Simulation summary

- rutile-type RuO2: PET-OMAD-S (machine-learned potential) volume 10.3 Å³ per atom [measured: volume = 10.46 Å³/atom (diffraction)]
- tetragonal Ni2InBi (P4mm, #99), external pressure of 12 GPa: PBE volume 16.7 Å³ per atom
- cubic Na4H3F (Pm-3m, #221), uniaxial ε_[110] = +1%, ε⊥ = 0: PBE computed band gap 3.85 eV
- alpha-Si3N4 (P31c, #159), uniaxial strain ∥ [1-100]: -2%: r²SCAN computed band gap 5.42 eV [measured: unstrained Si3N4 (P31c): optical gap = 5.6 eV (powder, diffuse reflectance edge)]
- hexagonal ScRe6Ge6 (P6/mmm, #191): LDA lowest optical phonon at the zone centre (negative if imaginary) 43.19 cm⁻¹
- orthorhombic TiVO4 (Pmmm, #47), -0.5% equibiaxial strain in (001): PBE net magnetic moment 0.17 μB per atom
- rhombohedral Sr3MgPtO6 (R-3c, #167): mBJ (remark: doubtful: the differences between the cells may be largely numerical noise or rounding) hole mass (harmonic mean over directions) 2.268 m_e
- orthorhombic ZrSbH3 (Cmcm, #63): PET-OMat-S (machine-learned potential) shear modulus (Hill average) 14.68 GPa, Young's modulus (Hill average) 41.33 GPa